Computed values

PBE predicts that a neutral vacancy on the aluminum sublattice (VAl) (site 2 of 3) in Al3GaO6 [R3] (relative to the pure elements, supercell of 40 atoms) has a defect formation enthalpy ΔH_f of 11.59 eV. HSE06@PBE predicts that Zr3SiO8 [P-43m] has a calculated largest eigenvalue gap in the neighborhood of the Fermi level of 6.005 eV and a calculated gap between the highest occupied and lowest unoccupied levels of 6.005 eV. rVV10 predicts that a freestanding sheet of orthorhombic tin selenide [Pnma] (1-layer slab) has an electron affinity of 3.55 eV. Measurements on SnSe (orthorhombic (GeS-type, Pnma)) find an electron affinity of 4.03 eV ((100) face, photoemission plus optical absorption). r2SCAN gives a substitutional yttrium impurity at the zirconium site (YZr) in NbO4Zr [P-4m2] (1 out of 4) a unit cell dimension a of 3.581 Å, a lattice parameter c of 5.196 Å, a ⟨d_NN⟩ (dopant site, 4-fold coordination) of 2.243 Å and a relative variation of the volume per atom of 1.675 %. PBEsol predicts that zincblende gallium phosphide [F-43m] has an average volume per atom of 20.1 A^3/atom. Experimentally, it has a volume of 20.24 Å³/atom (diffraction). PBE+D3(BJ) predicts that SSeZr [P3m1] has an electron band mass of 0.52 mₑ. PBEsol gives CaZn2Ge2 [P4/nmm] an average volume per atom of 18.8 A^3/atom. In the lab, CaZn2Ge2 (I4/mmm) shows a volume of 19.23 Å³/atom (diffraction). PBE+D3(BJ) gives S3SeTaW [Pm] a unit cell dimension a of 5.652 Å, a cell parameter along the b axis of 3.263 Å, a lattice parameter c of 12.21 Å, a calculated density of 7.964 g/cm^3, a mean NN distance of 2.443 Å and a conventional-cell β of 90.12 °. PBE+D3(BJ) gives an AsBaFZn(100) slab [P4/nmm] (8.4 Å thick) an electron affinity of 2.58 eV. HSE06@PBE gives the (010) surface of MgCd3S2Se2 [Cm] (8.4 Å film) a valence band maximum below the vacuum level of 6.60 eV. r2SCAN+D3(BJ) predicts that a freestanding sheet of rhombohedral bismuth selenide (2-layer) has a valence band maximum below the vacuum level of 5.87 eV. rev-vdW-DF2 predicts that a freestanding sheet of 1T-vanadium disulfide (2-layer) has an electronic density of states near the Fermi level (within about 0.2 eV) of 0.734 states/eV per atom. PBEsol gives a B1 yttrium bismuthide(001) slab (12.7 Å thick) an electronic density of states near the Fermi level (within about 0.2 eV) of 0.146 states/eV per atom. PBEsol predicts that a lacunar spinel GaS8V4(001) slab [F-43m] (9.6 Å thick) has a surface energy σ of 0.39 J/m². HSE06 predicts that a GeSi5(100) slab [Imm2] (hydrogen-terminated film, 7.8 Å thick) has a calculated bandgap energy of 1.92 eV. PBE+D3(BJ) predicts that Cl substituting for S (next to 3 Zr) in ZrWS2Se2 [P3m1] (12.5% Cl) has a unit cell dimension a of 3.382 Å, a lattice parameter c of 12.44 Å, a ⟨d_NN⟩ (dopant site, 3-fold coordination) of 2.612 Å and a relative variation of the volume per atom of 0.031 %. rev-vdW-DF2 gives a GeSi(001) slab [Pnma] (hydrogen-terminated film, 3.4 Å thick) (remark: doubtful: it includes the strain energy of another functional's geometry) an E_surf with the bulk solid and H2 molecules as reference states of 0.306 J/m². LDA predicts that MgAl7 [P-6m2] has an electronic density of states near the Fermi level (within about 0.4 eV) of 0.402 states/eV per atom. PBEsol gives a MoSi4W(100) slab [C2/m] (11.8 Å thick) a vacuum work function of 4.53 eV. PBE+D3(BJ) gives a substitutional indium impurity at the molybdenum site (InMo) in MoSSe3W [P3m1] (1 out of 4) a unit cell dimension a of 3.315 Å, a lattice parameter c of 12.48 Å, a ⟨d_NN⟩ (dopant site, 6-fold coordination) of 2.626 Å and a relative variation of the volume per atom of 3.384 %. r2SCAN gives the (100) surface of GeSiO4 [Cmmm] (12.3 Å film) (remark: doubtful: it includes the strain energy of another functional's geometry) a surface energy σ of 1.36 J/m². r2SCAN predicts that Al5GaN5P [P3m1] has an electronic density of states near the Fermi level (within about 0.4 eV) of 0.072 states/eV per atom. vdW-DF-cx predicts that a C40 tantalum disilicide(0001) slab (11.0 Å thick) has a vacuum work function of 4.36 eV. Experimentally, TaSi2 (P6222) has a work function of 4.71 eV (298 K). LDA predicts that the (100) surface of orthorhombic PtSi [Pnma] (5.6 Å film) (remark: doubtful: it includes the strain energy of another functional's geometry) has a surface energy σ of 1.85 J/m². PBE predicts that In4AlGaPAs5 [Cm] has a mixing energy relative to In4Ga2PAs5 and In4Al2PAs5 in the Cm structure of 0.356 meV atom⁻¹. r2SCAN predicts that a substitutional cadmium impurity at the zinc site (CdZn) (10-fold site) in Lu2Zn17 [R-3m] (1 out of 34) has an electronic density of states near the Fermi level (within about 0.4 eV) of 0.215 states/eV per atom. LDA gives Cd3S4Zn [Cm] a harmonic mean of the directional hole effective masses of 0.308 mₑ. MACE-MPA-0 (machine-learned potential) gives HfZrTi4N6 [C2] an average volume per atom of 10.5 A^3/atom. rev-vdW-DF2 predicts that a B1 zirconium nitride(001) slab (9.1 Å thick) has an electronic density of states near the Fermi level (within about 0.2 eV) of 0.466 states/eV per atom. r2SCAN+D3(BJ)-ATM gives In2Ga5P5As2 [Cm] a calculated largest eigenvalue gap in the neighborhood of the Fermi level of 0.924 eV and a calculated gap between the highest occupied and lowest unoccupied levels of 0.924 eV. PBE gives a Mo3Te3Tl(10-10) slab [P63/m] (8.2 Å thick) (remark: doubtful: it includes the strain energy of another functional's geometry) a surface energy σ of 0.06 J/m². PBEsol predicts that CoMn3 [Pm-3m] (remark: doubtful) has an electronic density of states near the Fermi level (within about 0.4 eV) of 1.380 states/eV per atom, a polycrystalline shear modulus in the Voigt-Reuss-Hill approximation of 157.7 GPa, a modulus of elasticity (Hill average) of 404.6 GPa, a highest phonon frequency at q = 0 for the cell used in the calculation of 225.1 cm^-1, an enthalpy of mixing ΔH_mix with respect to pure Fm-3m manganese and Fm-3m cobalt of -37.64 meV atom⁻¹ and a Hill-averaged Poisson ratio of 0.283.